As measured, ScPd (Pm-3m) has a formation enthalpy of -179 kJ/mol. We ran r2SCAN meta-GGA on B2 ScPd and found that its ΔHf is -0.91 eV atom⁻¹.
In the lab, Sc2O3 (Ia-3) shows a = 9.81 Å (body-centred cubic). When cubic Sc2O3 [Ia-3] is calculated with vdW-DF-cx, the unit-cell parameter a is 9.809 Å.
In the lab, Sm2O3 (C2/m) shows a volume of 14.97 Å³/atom (diffraction). When Sm2O3 [C2/m] is calculated with DFT (PBE), the mean atomic volume is 15.3 Å³ per atom.
Measurements on SmScO3 (Pnma) find a band gap of 5.55 eV (film, ellipsometry). When perovskite samarium scandate is calculated with AM05 (remark: 4f levels left out), the calculated direct band gap is 4.44 eV.
We ran rev-vdW-DF2 on half-Heusler MnIrSn and found that its spin moment of manganese is 3.45 μB.
When Cr3Si-type Mo3Al is calculated with revTPSS, the ΔHf is -0.23 eV atom⁻¹.
In experiments on ZnSiN2 (Pna21), a = 5.246, b = 6.28, c = 5.022 Å (powder XRD, on the paper's own axes). We ran r2SCAN meta-GGA on wurtzite-derived zinc silicon nitride and found that its unit-cell parameter a is 5.234 Å, its b is 6.255 Å and its unit-cell edge length c is 5.024 Å.
Experimentally, PdSn2 (I41/acd) has a volume of 21.37 Å³/atom (diffraction). When PdSn2 [I41/acd, no. 142] is calculated with rVV10, the mean atomic volume is 23.2 Å³ per atom.
In experiments on BeH2 (Ibam), the volume is 8.09 Å³/atom (diffraction). When α-beryllium hydride [Ibam, no. 72] is calculated with r2SCAN meta-GGA, the mean atomic volume is 7.8 Å³ per atom.
We ran HSE06 hybrid DFT on sphene (calcium titanium silicate) [C2/c, no. 15] and found that its elastic tensor component C33 is 262 GPa, its elastic tensor component C44 is 58.7 GPa and its elastic tensor component C66 is 77.2 GPa.
We ran r²SCANh on α-bismuth triselenide and found that its elastic tensor component C33 is 22.4 GPa, its elastic tensor component C44 is 7.6 GPa and its elastic tensor component C66 is 28.2 GPa.
We ran HSE06 hybrid DFT on double perovskite Ba2EuSbO6 (remark: of the electrons alone, at long wavelengths) and found that its index of refraction (n) is 1.97 and its double refraction is 0.00709.
Measurements on CrH (P63/mmc) find a formation enthalpy of -6 kJ/mol (298 to 423 K). When hexagonal chromium monohydride [P63/mmc, no. 194] is calculated with r²SCAN+D3, the ΔHf is 0.02 eV atom⁻¹.
We ran DFT (PBEsol) on Y2Mo4O15 [P21/c, no. 14] and found that its ΔHf is -2.47 eV atom⁻¹.
We ran HLE17 on GdFe3(BO3)4 [R32] (on the r2SCAN+U structure) and found that its calculated bandgap is 1.31 eV.
When TiRh (P4/mmm) is measured, the volume is 14.60 Å³/atom (diffraction). When TiRh [P4/mmm] is calculated with vdW-DF3-opt2, the mean atomic volume is 14.6 Å³ per atom.
We ran RPA on CsCl-type HfRu (geometry: r2SCAN) and found that its crystal cohesive energy is 7.30 eV atom⁻¹.
Measurements on Ta4AlC3 (P63/mmc) find a shear modulus of 132 GPa, a Young's modulus of 324 GPa and a Poisson's ratio of 0.23 (β). When Ta4AlC3 [P63/mmc] is calculated with vdW-DF-cx, the shear modulus of a randomly oriented polycrystal is 158 GPa, the isotropic modulus of elasticity E is 391 GPa, the isotropic Poisson's ratio is 0.237, the elastic tensor component C11 is 460 GPa, the elastic tensor component C12 is 156 GPa and the elastic tensor component C13 is 153 GPa.
We ran DFT (PBE) on half-Heusler MnPtSn [F-43m, no. 216] and found that its ΔHf is -0.31 eV atom⁻¹.
We ran r2SCAN meta-GGA on chalcopyrite copper aluminium diselenide [I-42d, no. 122] and found that its crystal cohesive energy is 3.90 eV atom⁻¹.
When RbH2PO4 (I-42d) is measured, a = 7.58, c = 7.28 Å (H2_2 (KH2PO4 type)). When RDP (RDP) [I-42d, no. 122] is calculated with RPBE, the unit-cell parameter a is 7.889 Å and the unit-cell edge length c is 7.583 Å.
We ran r²SCANh on cubic cesium lead trichloride (geometry: r2SCAN-rVV10) and found that its calculated direct band gap is 2.82 eV.
In the lab, Si (Fd-3m) shows a shear modulus of 66.2 GPa, a Young's modulus of 170 GPa, a Poisson's ratio of 0.28 (diamond cubic, 300 K, (100) orientation), a C11 of 165 GPa (diamond, Brillouin scattering of the LA mode), a C12 of 65 GPa (298 K) and a C13 of 67.4 GPa (single crystal, sample axes, axes 1 and 2 not cube axes, laser ultrasonics group velocity). When diamond cubic silicon is calculated with B3LYP, the shear modulus of a randomly oriented polycrystal is 70.4 GPa, the isotropic modulus of elasticity E is 167 GPa, the isotropic Poisson's ratio is 0.188, the elastic tensor component C11 is 163 GPa, the elastic tensor component C12 is 52.5 GPa and the elastic tensor component C13 is 52.5 GPa.
As measured, ErAu2 (I4/mmm) has a volume of 19.94 Å³/atom (diffraction). We ran DFT (PBE) on ErAu2 [I4/mmm, no. 139] and found that its mean atomic volume is 20.7 Å³ per atom.
When Rb3Nb2AsSe11 [Cc, no. 9] (geometry: r2SCAN-rVV10) is calculated with LC-ωPBE, the calculated direct band gap is 6.60 eV.
In experiments on VB2 (P6/mmm), the Young's modulus is 510 GPa. When AlB2-type VB2 [P6/mmm] is calculated with SCAN, the shear modulus of a randomly oriented polycrystal is 257 GPa, the isotropic modulus of elasticity E is 601 GPa, the isotropic Poisson's ratio is 0.169, the elastic tensor component C11 is 733 GPa, the elastic tensor component C12 is 126 GPa and the elastic tensor component C13 is 130 GPa.
In experiments on LaAlO3 (R-3c), a = 3.791 Å (perovskite, 298 K, pseudocubic). We ran r²SCAN+rVV10 on rhombohedral lanthanum aluminum oxide and found that its unit-cell parameter a is 5.354 Å and its unit-cell edge length c is 13.078 Å.
Experimentally, Ga2O3 (C2/m) has an electronic permittivity of 3.53 (β). We ran B3LYP on monoclinic gallia and found that its high-frequency relative permittivity is 3.64.
When As2O5 [P212121] is calculated with B3LYP, the calculated bandgap is 3.57 eV.
When SbO2 (Pna21) is measured, the formation enthalpy is -907.5 kJ/mol for Sb2O4, or -1.568 eV/atom (cervantite, 298.15 K). When antimony(III,V) oxide (SbO2) [Pna21, no. 33] is calculated with HSE06 hybrid DFT, the ΔHf is -1.33 eV atom⁻¹.
Measurements on LiPd2Ge (Fm-3m) find a Debye temperature of 244 K (from the heat capacity's T³ term, on a polycrystal). We ran AM05 on Heusler LiPd2Ge and found that its sound velocity, longitudinal is 4.57 km s⁻¹, its transverse sound velocity vt is 1.96 km s⁻¹ and its Debye temp. is 259 K.
We ran r2SCAN meta-GGA on β-NaFeO2-type lithium gallium sulfide and found that its ΔHf is -1.20 eV atom⁻¹.